First-principles data

Task: estimate the r2SCAN+D4 result for a Tl_{Hg} center in Hg3AsS4Br [P63mc] (1 of 12 replaced) (remark: doubtful).
Answer: total spin magnetic moment of the cell 0.333 μB and maximum site-projected spin moment 0.077 μB

Q: What does PBEsol+DMFT give for P substituting for N (site 2 of 2) in Hf7TiC6N2 [Cm] (1 in 4)?
A: The maximum long-time d-shell magnetic moment in the paramagnetic phase is 0.036 μB and the largest instantaneous d-shell moment m_inst is 1.491 μB.

Q: What does hybrid DFT (HSE06) give for Al substituting for Si in V3C2Si [P63/mmc] (1 in 8) (remark: doubtful: it includes the strain energy of another functional's geometry)?
A: The substitution energy E_sub is -0.37 eV.

Task: estimate the SCAN+rVV10 result for the (101) face of RaAgPoF [P4/nmm] (8.4 Å thick layer).
Answer: ionization potential 2.66 eV

Task: estimate the DFT (r2SCAN) result for IrBi2O6 [Pc].
Answer: electronic DOS in a window of about ±0.4 eV centered on the Fermi energy 0.492 states/eV per atom

Task: estimate the hybrid DFT (HSE06) result for the (0001) face of V2Mo2Al3 [R-3m] (6.1 Å thick layer).
Answer: electronic DOS in a window of about ±0.2 eV centered on the Fermi energy 0.525 states/eV per atom

Task: estimate the r2SCAN+rVV10 result for the (110) surface of Sr3PbTe4 [P4/mmm] (9.8 Å film).
Answer: theoretical VBM–CBM gap 1.65 eV

Q: What does PET-OMat-S (machine-learned potential) give for BaCa3Mg4P4H4 [I4mm]?
A: The formation energy from the elements is -0.76 eV per atom.

Task: estimate the hybrid DFT (HSE06) result for the (100) face of CsMgBi [P4/nmm] (12.5 Å thick layer).
Answer: theoretical lowest direct bandgap 1.029 eV

Task: estimate the DFT (r2SCAN) result for an Au_{Pd} center in TaPd [P4/nmm] (1 of 16 replaced).
Answer: electronic DOS in a window of about ±0.4 eV centered on the Fermi energy 0.592 states/eV per atom

Task: estimate the hybrid DFT (HSE06) result for the (100) face of LaNiRuGe2 [I-4m2] (12.2 Å thick layer).
Answer: electronic DOS in a window of about ±0.2 eV centered on the Fermi energy 0.283 states/eV per atom

Task: estimate the r2SCAN+rVV10 result for I substituting for S (site 1 of 4) in AsTeS2 [P1] (25% I).
Answer: theoretical E_LUMO − E_HOMO 0.000 eV

Task: estimate the optPBE-vdW result for a Ru_{W} (q = 0) center (site 1 of 3) in ordered W0.75Mo0.25Ru3 [Pmm2] (32-atom host supercell).
Answer: electronic DOS in a window of about ±0.4 eV centered on the Fermi energy 0.935 states/eV per atom

Q: What does rev-vdW-DF2 give for a V_{C} (q = 0) center in Sc4GaC2Sb [P-6m2] (32-atom host supercell)?
A: The electronic DOS in a window of about ±0.4 eV centered on the Fermi energy is 0.491 states/eV per atom.

Task: estimate the DFT (LDA) result for a Bi_{Se} center (site 5 of 5) in TiPt3S3Se5 [Cm] (1 of 10 replaced) (remark: doubtful: it includes the strain energy of another functional's geometry).
Answer: substitution energy E_sub 0.56 eV

Task: estimate the r2SCAN+SOC result for a V_{Si} (q = 0) center (8-fold site) in Sr3Si5 [P31m] (48-atom host supercell).
Answer: electronic DOS in a window of about ±0.4 eV centered on the Fermi energy 0.286 states/eV per atom

Task: estimate the MS-PBEl result for TaWMo4 [Cmmm].
Answer: electronic DOS in a window of about ±0.2 eV centered on the Fermi energy 0.471 states/eV per atom

Task: estimate the PET-OMAD-S (machine-learned potential) result for CdSnBi2 [I-42d] (remark: without LO-TO splitting).
Answer: highest optical phonon frequency at Γ 145 1/cm

Task: estimate the r2SCAN+SOC result for a Bi_{W} center (15-fold site) in W5Si3 [C2/c] (1 of 20 replaced).
Answer: electronic DOS in a window of about ±0.4 eV centered on the Fermi energy 0.531 states/eV per atom

Task: estimate the hybrid DFT (HSE06) result for a V_{P} (q = 0) center in ThP2S6 [P42/m] (36-atom host supercell).
Answer: mean radial shift ⟨Δr⟩ of the defect's first neighbours (negative if inward) -0.291 Å and maximum host-atom displacement Δr_max 1.232 Å

Q: What does DFT (r2SCAN) give for a thin film exposing the (10-10) face of Hf6ZnSn2 (slab thickness of about 13 Å, indexed in the ordered cell, Sn atoms nearest the surface replaced with In)?
A: The work function φ is 4.05 eV.

Q: What does HSE12s give for the (100) face of BiSb3Te6 [Imm2] (8.7 Å thick layer)?
A: The theoretical VBM–CBM gap is 0.00 eV.
In experiments on bulk BiSb3Te6 (alloy, R-3m), the band gap is 0.17 eV (FTIR absorption edge).

Q: What does DFT (r2SCAN) give for W2Au10ZnPd3 [Amm2]?
A: The average volume per atom is 16.6 A^3/atom.

Task: estimate the DFT (LDA) result for the (100) surface of AuCu2Zn [I4/mmm] (3.8 Å film) (remark: doubtful: it includes the strain energy of another functional's geometry).
Answer: surface energy γ 1.84 J/m²